DFT results

Crystal	Symmetry	Case	Theory	Remark	Result	experiment
Be<sub>4</sub>TiV	No. 216	-	DFT (PBEsol)	-	bulk elastic modulus 141 GPa	-
In<sub>4</sub>Ga<sub>2</sub>P<sub>3</sub>As<sub>3</sub>	No. 8	-	TPSS	doubtful: the gap is so narrow that the bands may be crossed or inverted	theoretical VBM–CBM gap 0.06 eV	-
Co3Pd	Imm2	(100) surface, 3.9 Å film	DFT (PBE)	-	net spin moment 1.51 μB/atom	-
Ag<sub>2</sub>InGaSe<sub>4</sub>	No. 82	(100) surface, 9.0 Å film	DFT (PBEsol)	-	theoretical minimum direct energy gap 0.787 eV	bulk AgGa0.5In0.5Se2 (alloy, I-42d): band gap = 1.4 eV (optical transmission edge)
Ga<sub>2</sub>BP<sub>3</sub>	No. 9	point defect V<sub>P</sub><sup>0</sup> (site 3 of 3), 36-atom cell, from the pure elements	DFT-LDA	-	energy of formation 3.79 eV	-
Cd<sub>4</sub>ZnSe<sub>4</sub>S	No. 8	-	DFT (PBEsol)	-	volume per atom 26.0 A^3/atom	-
HfPtS<sub>2</sub>Se<sub>2</sub>	No. 6	atomically thin sheet, 2 layers	r²SCAN+D3(BJ)	doubtful	electron affinity (EA) 5.54 eV	-
Zn<sub>2</sub>CdS<sub>3</sub>	No. 36	-	DFT (r2SCAN)	-	volume per atom 21.3 A^3/atom	-
α-cadmium sulfate	No. 31	(100) surface, 6.6 Å film	DFT (PBE)	-	surface energy per unit area 0.31 J/m²	-
corundum-type vanadium sesquioxide	-	point defect Va<sub>O</sub><sup>0</sup>, 40-atom cell, V-rich	DFT (r2SCAN)	doubtful: it includes the strain energy of another functional's geometry	energy of formation 1.13 eV	-
Zn<sub>5</sub>S<sub>2</sub>Se<sub>2</sub>Te	No. 44	-	DFT (r2SCAN)	doubtful	harmonic average of the effective mass of holes over crystal directions 0.350 m_0	-
NbWSSe3	P3m1	As substituting for Se (site 1 of 3), 1 in 12	optB88-vdW	doubtful: it includes the strain energy of another functional's geometry	substitutional energy 1.76 eV	-
Fe<sub>3</sub>Co<sub>2</sub>Pd	No. 123	-	DFT (PBE)	-	net spin moment 2.02 μB/atom	-
CdGa2GeN4	I-4	Ag substituting for Cd, under +1.5% of biaxial strain in the (001) plane, 1 in 4	DFT (r2SCAN)	doubtful: it includes the strain energy of another functional's geometry	substitutional energy 2.32 eV	-
TaNb<sub>5</sub>N<sub>6</sub>	No. 25	point defect V<sub>N</sub><sup>0</sup> (site 1 of 4), 24-atom cell	DFT (PBEsol)	-	theoretical energy separation between the highest filled and lowest empty states 0.000 eV	-
LiAg3	I4/mmm	(100) surface, 4.0 Å film	DFT-LDA	-	work function 4.38 eV	-